First-principles data

[AM05] Ta2SrBa3O9 in P-3m1, no. 164, +2% biaxial strain in the (11-20) plane, other dimensions held: calculated electronic band gap = 3.37 eV
[PBE+D3(BJ)] SnGeCS in R3m: calculated electronic band gap = 0.00 eV
[PBE] Ti2PbSrO6 in P4/mmm, no. 123: calculated electronic band gap = 1.89 eV [experiment: Pb0.5Sr0.5TiO3 (alloy): optical gap 3.55 eV (film)]
[LDA] ZnMgSe2 in P4/mmm, no. 123, +4.5% shear strain between [110] and [001]: calculated electronic band gap = 0.00 eV
[r²SCAN+rVV10] Mo2W2S3Se5 in Cm, no. 8, +2% biaxial strain in the (100) plane, other dimensions held: calculated electronic band gap = 0.70 eV
[GLLB-SC] Ti2ZrBa3O9 in Cmmm, no. 65: calculated electronic band gap = 4.06 eV
[PBE0] α-Si3N4 in P31c, no. 159, +4.5% shear strain between [11-20] and [0001]: calculated electronic band gap = 6.78 eV [experiment: unstrained Si3N4 (P31c): optical gap 5.6 eV (powder, diffuse reflectance edge)]
[r2SCAN] PtTa3Si4 in Pm, no. 6: calculated electronic band gap = 0.00 eV
[rev-vdW-DF2] ReWS4 in P-6m2, no. 187, on the lattice of WReSe4: calculated electronic band gap = 0.00 eV
[HSE06@PBE] BiLiO3 in R-3c, no. 167, on the lattice of LiNbO3: calculated electronic band gap = 2.28 eV [experiment: unstrained BiLiO3 (Pccn): optical gap 1.8 eV (diffuse reflectance)]
[PBE] GaIn2Sb3 in Pm, no. 6, +3% uniaxial strain along [001]: calculated electronic band gap = 0.00 eV
[HSE06@PBE] Cd4SeTe3 in P3m1, -2% biaxial strain in the (0001) plane: calculated electronic band gap = 0.97 eV
[PBE0@PBE] ferroelectric orthorhombic HfO2: calculated electronic band gap = 7.04 eV [experiment: HfO2 (monoclinic, P21/c): band gap 5.7 eV]
[PBEsol] Na2ZnBr4 in Pnma, -2.25% biaxial strain in the (001) plane: calculated electronic band gap = 3.70 eV
[GW (G0W0 from PBE)] Al2GaPAs2 in P3m1, no. 156, +2% biaxial strain in the (0001) plane, other dimensions held: calculated electronic band gap = 1.83 eV
[LDA+U] Sn2ZrBa3O9 in Cmmm, no. 65: calculated electronic band gap = 2.10 eV
[PBE] In2Pb3O5F2 in I4/mmm, no. 139: calculated electronic band gap = 1.94 eV
[HSE06@PBE] AlGaN2 in P3m1, no. 156, +1% biaxial strain in the (0001) plane (remark: doubtful: the step to a band edge, which was taken from another method's bands, may not hold here): calculated electronic band gap = 3.88 eV
[PBEsol] MoNb2 in Fmmm, no. 69: calculated electronic band gap = 0.00 eV
[mBJ] LuRbSe2 in R-3m, no. 166, +6.75% shear strain between [11-20] and [1-100]: calculated electronic band gap = 3.02 eV
[WC] AlLiCs2I6 in P4/mmm, no. 123: calculated electronic band gap = 0.00 eV
[PBEsol] Al2Sc3N5 in R-3m, no. 166, -4.5% biaxial strain in the (0001) plane: calculated electronic band gap = 0.00 eV
[PBE] PdPt2Fe9 in P4/mmm, no. 123: calculated electronic band gap = 0.00 eV
[PBE] CoRuSi2 in P2_1, no. 4, +3.6% shear strain between [010] and [100]: calculated electronic band gap = 0.00 eV
[LDA (VWN)] Zr3N in R-3c, no. 167, -2.25% biaxial strain in the (0001) plane, other dimensions held: calculated electronic band gap = 0.00 eV
[r2SCAN] half-Heusler LuNiSb in F-43m: calculated electronic band gap = 0.29 eV
[HSE06] CdCl2, sheet, +1% biaxial strain in its plane: calculated electronic band gap = 5.50 eV
[HSE06@PBE] Ga2AlP3O12 in C2, no. 5, +2% uniaxial strain along [010]: calculated electronic band gap = 6.52 eV
[PBEsol] Na2PO8Cl in P3, -1.5% uniaxial strain along [0001]: calculated electronic band gap = 0.00 eV
[r²SCANh] KNaTiF6 in F-43m: calculated electronic band gap = 6.40 eV
[HSEsol] SnCdP2 in P-4m2, no. 115, at 2 GPa: calculated electronic band gap = 0.64 eV [experiment: SnCdP2 (I-42d) at ambient pressure: band gap 1.17 eV]
[vdW-DF2] TiPBr in P-6m2, no. 187, -0.75% biaxial strain in the (0001) plane: calculated electronic band gap = 0.18 eV